{"formula": "Ir5Ni", "sg": "P4/mmm", "case": "+2% biaxial strain parallel to (110)", "xc": "r2SCAN meta-GGA", "V/N [A^3/atom]": 13.9}
{"formula": "C2GeSi9", "sg": "P3m1", "xc": "GFN1-xTB (tight binding)", "V/N [A^3/atom]": 18.7}
{"formula": "HfTi3C4", "sg": "Cmmm", "xc": "HISS", "V/N [A^3/atom]": 10.5}
{"formula": "BiIn3Te4Zn", "sg": "P1", "xc": "DFT (PBEsol)", "V/N [A^3/atom]": 34.0}
{"formula": "LaNbAl4", "sg": "F-43m", "xc": "HSE06 hybrid DFT", "V/N [A^3/atom]": 19.1}
{"formula": "Ga3InP3Sb", "sg": "P3m1", "case": "+0.8% biaxial strain parallel to (11-20)", "xc": "r2SCAN+D3(BJ)-ATM+SOC", "V/N [A^3/atom]": 23.7}
{"formula": "Br6Mo", "sg": "P-31m", "case": "at 4.5 GPa", "xc": "r2SCAN+D3(BJ)", "V/N [A^3/atom]": 24.8}
{"formula": "L12 Pd3Ti", "sg": "Pm-3m", "experiment": "volume = 13.94 Å³/atom (diffraction)", "xc": "HSE06 hybrid DFT", "V/N [A^3/atom]": 14.7}
{"formula": "Br4Cl2CsInZn", "sg": "C2", "xc": "DFT (PBEsol)", "V/N [A^3/atom]": 34.3}
{"formula": "AsP3Se2Te4", "sg": "Cm", "xc": "rVV10", "V/N [A^3/atom]": 26.9}
{"formula": "GeS6WZr", "sg": "P3m1", "xc": "DFT-LDA", "V/N [A^3/atom]": 18.3}
{"formula": "SnBr2", "sg": "C2/m", "case": "-1.5% uniaxial strain along [100]", "xc": "rVV10", "V/N [A^3/atom]": 32.0}